CaGaZr in P4/nmm / HSE06 hybrid DFT / lowest zone-centre optic mode frequency (negative when imaginary): 109.8 cm-1
O4ScY in Cm, at 9 GPa / DFT (PBEsol) / lowest zone-centre optic mode frequency (negative when imaginary): 170.0 cm-1
Rb2Ra2SO2 in C2/m / r2SCAN meta-GGA / E_f: -1.8 eV atom⁻¹
CoCu10Pt in C2/m, at 6 GPa / EAM (force field) / average volume per atom: 11 Å³ per atom
Cd4Te7Zn3 in R3m / r2SCAN meta-GGA / mass density: 5.646 g/cm³ / ⟨d_NN⟩: 2.724 Å / a-axis length: 4.494 Å / lattice parameter c: 77.65 Å / ⟨d_NN⟩ (Te site, 4-fold coordination): 2.761 Å
Ba2CuPdSn6 in Amm2 / r2SCAN meta-GGA / E_f: -0.6 eV atom⁻¹
InKSe2 in P-3m1 / DFT (PBEsol) / electron effective mass m*: 0.14 m₀
Cd3Se4Sn in I-42m / PET-OMat-S (machine-learned potential) / E_f: -0.5 eV atom⁻¹
FeNbO4 in F222 / SOGGA11-X / highest spin moment of any atom: 4.261 μ_B
N4SiSnZn2 in Pm / DFT (PBEsol) / VRH shear modulus G: 67.09 GPa / Hill-averaged Young's modulus: 173.5 GPa / VRH Poisson's ratio: 0.293 / longitudinal sound velocity v_l (polycrystalline): 6.311 km/s / transverse sound velocity v_t of the polycrystalline aggregate: 3.415 km/s / elastic Debye temperature θ_D: 495.1 K
CH2N4 in P1, at 6 GPa / rVV10 / a-axis length: 3.218 Å / b: 4.353 Å / lattice parameter c: 4.832 Å / mass density: 1.985 g/cm³ / ⟨d_NN⟩: 1.174 Å / distance from nitrogen to the closest atom in its first coordination shell: 1.070 Å; vs experiment: CH2N4 (P1): a = 3.725, b = 4.773, c = 4.936 Å (293 K, X-ray diffraction, on the paper's own axes)
CuPt-ordered AlInP2 in R3m, at 3 GPa / DFT (PBEsol) / lowest zone-centre optic mode frequency (negative when imaginary): 69.42 cm-1 / Tr(κ_L)/3 at 300 K: 34.28 W/mK / phonon thermal conductivity perpendicular to the c-axis at 300 K: 38.21 W/mK / lattice thermal conductivity in the c direction at 300 K: 26.44 W/mK / κ_l,avg (300 K, no isotope scattering): 34.39 W/mK